First-principles data

[GGA-PBEsol] NiCu in Cmmm: atomic volume = 10.9 Å^3/atom
[GGA-PBEsol] Ba2MgCl4I2 in I4/mmm: atomic volume = 36.2 Å^3/atom
[GGA-PBEsol] BaAlBO3F2 in P-62c, uniaxial strain ε = +1.5% along [0001]: atomic volume = 12.1 Å^3/atom; vs expt.: unstrained BaAlBO3F2 (P63/m): volume = 12.12 Å³/atom (diffraction)
[GGA-PBE] Ni4Zn2Ga7 in C2/m: atomic volume = 15.8 Å^3/atom
[MACE-MPA-0+D3(BJ) (machine-learned potential)] wolframite-type magnesium tungstate, -3% equibiaxial strain in (010): atomic volume = 10.9 Å^3/atom; vs expt.: unstrained MgWO4 (P2/c): volume = 10.98 Å³/atom (diffraction)
[GGA-PBEsol] InAl2N3 in P6_3mc: atomic volume = 12.1 Å^3/atom
[GGA-PBEsol] GaAlN2 in R3m, R3m order with 38% unlike pairs: atomic volume = 10.9 Å^3/atom
[GGA-PBE] L10 PtZn in P4/mmm, -2% equibiaxial strain in (001): atomic volume = 14.4 Å^3/atom; vs expt.: unstrained PtZn (P4/mmm): volume = 14.40 Å³/atom (diffraction)
[GGA-PBE] ZrWN2 in R-3m: atomic volume = 11.1 Å^3/atom
[GGA-PBE] Dy2Fe14Ga3C2 in C2/m: atomic volume = 12.7 Å^3/atom
[r2SCAN+D3(BJ)] ordered SnS1.25Se0.75 in Pm, Pm site ordering, fraction of unlike pairs = 54%: atomic volume = 24.3 Å^3/atom
[EAM (force field)] Co11Pd3 in P3m1: atomic volume = 12.1 Å^3/atom
[r²SCAN] Zn2PH in P-6m2: atomic volume = 16.0 Å^3/atom
[GGA-PBEsol] Ti3W3Sb2 in R32: atomic volume = 16.4 Å^3/atom
[GGA-PBEsol] CsCuO2 in Cmcm: atomic volume = 21.5 Å^3/atom; vs expt.: volume = 21.59 Å³/atom (diffraction)
[GFN1-xTB (tight binding)] NbW3Se8 in Pmm2, -3% uniaxial strain along [100]: atomic volume = 18.1 Å^3/atom
[r²SCAN] Cs2BaSnBr2Cl4 in I4/mmm: atomic volume = 40.6 Å^3/atom
[PET-MAD-S 1.6 (machine-learned potential)] alpha-aluminum sulfide in P6_1, -1% equibiaxial strain in (0001): atomic volume = 21.1 Å^3/atom
[MACE-MPA-0 (machine-learned potential)] LiCr2InF8 in I422: atomic volume = 12.1 Å^3/atom
[LDA+U] Ce2ZnZrO6 in Fm-3m: atomic volume = 12.6 Å^3/atom
[PET-OMAD-S (machine-learned potential)] HfSiC2 in R3m: atomic volume = 13.0 Å^3/atom
[rev-vdW-DF2] ordered SnSe0.5Te0.5 in Amm2, -1.5% equibiaxial strain in (001): atomic volume = 28.7 Å^3/atom
[GGA-PBEsol] Sn3N4 in I-43d: atomic volume = 14.6 Å^3/atom
[PET-MAD-S 1.6 (machine-learned potential)] niobium arsenide (NbAs) in P6_3mc (remark: doubtful: it relaxed to a cell whose proportions differ from the given one's by over 8%): atomic volume = 21.9 Å^3/atom; vs expt.: NbAs (I41md): volume = 17.39 Å³/atom (diffraction)
[GGA-PBE] ordered Ge0.4Sn0.6 in R-3m: atomic volume = 31.4 Å^3/atom
[GGA-PBEsol] Al2GeSiO7 in Cm: atomic volume = 10.5 Å^3/atom
[RPBE] FeNiO2 in C2/m: atomic volume = 9.9 Å^3/atom
[GGA-PBEsol] ZrSn2O in Cmmm: atomic volume = 19.6 Å^3/atom
[r2SCAN+D3(BJ)-ATM] gallium(II) sulfide (GaS) in P6_3mc: atomic volume = 21.7 Å^3/atom; vs expt.: GaS (P63/mmc): volume = 21.57 Å³/atom (diffraction)
[rev-vdW-DF2] MgFe3Se4 in P-4m2, collinear AFM, moments changing sign from one (110) plane to the next: atomic volume = 21.0 Å^3/atom
[GFN1-xTB (tight binding)] In2AlP2As in P3m1: atomic volume = 24.5 Å^3/atom
[GGA-PBEsol] MgLa6Al in P4/mmm, +2% uniaxial strain along [001]: atomic volume = 30.6 Å^3/atom